compound  symmetry  case  theory  remark  result  expt.
wollastonite (CaSiO₃)  P1̄, #2  substitutional Cl on the O site (Cl_O), Wyckoff site 2i, x = 0.24, y = 0.63, z = 0.52  r2SCAN with HSE06 band edges  -  E(+/-) - E_VBM 4.91 eV; E_CBM - E(+/-) 1.75 eV  -
lithium thallium chloride LiTlCl₄  C2/m, #12  -  r2SCAN+rVV10  -  shortest Tl–Cl bond length 2.48 angstrom; shortest Li–Cl bond length 2.54 angstrom  -
Ba3Co(CN)3  P63/m  (0001) surface, ending in Ba3Co(CN)3 over Ba3Co(CN)3, from the bulk band edges  HSE06  -  conduction band minimum below the vacuum level 1.09 eV  -
cubic La₂O₃  -  native O interstitial (Oᵢ), defect formation energy minimized over growth conditions  r2SCAN with HSE06 band edges  -  formation energy for EF in the middle of the band gap -0.50 eV  -
barium vanadium selenide Ba₃V₂Se₈  R3̄m, #166  (0001) surface plane, Ba termination above 3 Se  r2SCAN+rVV10  -  surface formation energy 0.39 J/m^2  -
Si₁₋ₓSnₓ (x = 0.033)  Fd3̄m, #227  disordered solid solution  HSE06  -  calculated Eg^SOC 1.07 eV  -
lanthanum iron indium sulfide La₃FeInS₇  P6₃, #173  -  r2SCAN  -  V/N 23.7 Å^3/atom  volume 23.27 Å³/atom (173 K, diffraction)
CaLaAgTe3  P21/m  N on Te's site, site 2e at 0.58 0.25 0.34, in the growth that favours it most  r2SCAN+rVV10 with HSE06 band edges  further charges may be stable  formation energy E_f of the defect with charge +1 for a Fermi level at the top of the valence band 3.52 eV; formation energy E_f of the defect with charge -1 for a Fermi level at the top of the valence band 3.73 eV  -
iridium silicide Ir₃Si₅  P2₁/c, #14  substitutional P on the Si site (P_Si), 4e (0.45, 0.22, 0.31), under optimal growth conditions for forming this defect  r2SCAN with HSE06 band edges  -  formation energy E_f of the defect with charge +1 for a Fermi level at the top of the valence band 0.17 eV  -
barium zinc nitride Ba₂ZnN₂  I4/mmm, #139  (110) surface plane, Ba₂ZnN₂ termination above Ba₂ZnN₂, from the bulk band edges  r2SCAN  -  IP 2.87 eV  -
O1-NiO2  P-3m1  Gd on Ni's site  r2SCAN+rVV10 with HSE06 band edges  -  non-4f unpaired-electron count for net charge +2 3; non-4f unpaired-electron count for net charge +1 2; non-4f unpaired-electron count for net charge 0 1; non-4f unpaired-electron count for net charge -1 0.00  -
C₂₁H₁₄BrClN₂  P1̄, #2  substitutional Se on the Cl site (Se_Cl)  HSE06  -  E(+/0) - E_VBM 0.02 eV; E_CBM - E(+/0) 4.00 eV; E(0/-) - E_VBM 2.34 eV; E_CBM - E(0/-) 1.67 eV  -
aluminum tantalum oxide AlTaO₄  I4₁md, #109  substitutional F on the O site (F_O), Wyckoff position 8b at (0, 0.2, 0.25), most favourable chemical potential limit for the defect  r2SCAN with HSE06 band edges  further charges may be stable  formation energy E_f of the defect with charge +1 for a Fermi level at the top of the valence band -3.03 eV; formation energy E_f of the defect with charge 0 for a Fermi level at the top of the valence band 0.49 eV  -
hafnium zirconium oxide HfZrO₄  Pc, #7  pair made of substitutional Y on the Hf site and substitutional Ta on the Hf site (Y_Hf–Ta_Hf), chemically ordered alloy  HSE06  -  pair binding energy (> 0 is attractive) for Ta_Hf⁺ + Y_Hf⁰ → (Ta_Hf-Y_Hf)⁺ 0.05 eV; pair binding energy (> 0 is attractive) for Ta_Hf⁺ + Y_Hf⁻ → (Ta_Hf-Y_Hf)⁰ 0.23 eV; pair binding energy (> 0 is attractive) for Ta_Hf⁰ + Y_Hf⁻ → (Ta_Hf-Y_Hf)⁻ 0.05 eV  -
alpha-quartz SiO₂  P3₂21, #154  pair made of substitutional Mg on the Si site and substitutional Ga on the Si site (Mg_Si–Ga_Si)  HSE06  Ga_Si–Mg_Si(-3) may not be converged  total magnetic moment in charge state -3 0 μ_B  -
Ag2MnCr2Se6  C2/m  (001) surface, ending in half a plane of Ag over 3 Se, from the bulk band edges  HSE06  -  IP 4.07 eV  -
MgSeO4  Pnma  interstitial H, in equilibrium with the phases into which the crystal would decompose  r2SCAN with HSE06 band edges  -  formation energy E_f of the defect with charge +1 for a Fermi level at the top of the valence band -1.67 eV; formation energy E_f of the defect with charge 0 for a Fermi level at the top of the valence band 1.61 eV; formation energy E_f of the defect with charge -1 for a Fermi level at the top of the valence band 5.00 eV  -
BaAu₂Sn₂ intermetallic  P4/nmm, #129  (001) surface plane, Ba termination above Sn  r2SCAN  -  work function 1.87 eV  -
HfGeSe₄  Cmc2₁, #36  -  HSE06  -  calculated Eg (1L) 1.76 eV  -
K₂GeF₆  P3̄m1, #164  substitutional Al on the Ge site (Al_Ge)  r2SCAN with HSE06 band edges  further charges may be stable  E(0/-) - E_VBM 3.64 eV; E_CBM - E(0/-) 5.10 eV  -
zirconium rhodium silicide Zr₃Rh₇Si₄  C2/m, #12  (010) surface plane, Zr₃Rh₇Si₄ termination above Zr₃Rh₇Si₄  r2SCAN  -  work function 4.36 eV  -
Ag₂CdSiTe₂Se₂  C2, #5  substitutional F on the Te site (F_Te)  HSE06  -  E(+/0) - E_VBM 1.31 eV; E_CBM - E(+/0) 0.01 eV  -
calcium nickel arsenide CaNi₂As₂  I4/mmm, #139  neutral vacant As site (Va_As), As-rich  r2SCAN  -  ΔEf 2.45 eV  -
C₁₂H₁₂CdN₁₂  P1̄, #2  -  r2SCAN+rVV10  -  d_interlayer (bulk) 4.36 angstrom; distance of closest approach between atoms of different layers 2.35 angstrom  -